Compound, Symmetry, Method, Bulk modulus [GPa], lab value
1T-zirconium disulfide, -, r2SCAN+rVV10, 37, "bulk modulus 32.7 GPa (powder, synchrotron XRD without pressure medium)"
monoclinic Sc3O4F, "C2/m, #12", r²SCAN, 138, -
cubic Nb6Zr20CaN27, "Fm-3m, #225", r²SCAN, 268, -
tetragonal Ba4P2S, "I-42d, #122", r2SCAN+rVV10, 37, -
rhombohedral Mg15Bi2Te12, "R-3, #148", r2SCAN+rVV10, 25, -
tetragonal Cu3Ge (copper germanide), "I4/mmm, #139", r²SCAN, 142, -
cubic Rh6NiMg4As6, "Im-3m, #229", r²SCAN, 127, -
rhombohedral Li2HfCl6 (lithium hafnium chloride), "R-3, #148", r2SCAN+D4, 16, -
tetragonal WTiC2, "I41/amd, #141", r²SCAN, 332, -
cubic SnTiF6, "Fm-3m, #225", r²SCAN, 56, -
ilmenite nickel titanate, -, r2SCAN+U, 201, -
tetragonal ZrY2Si2, "P4/mbm, #127", r²SCAN, 91, -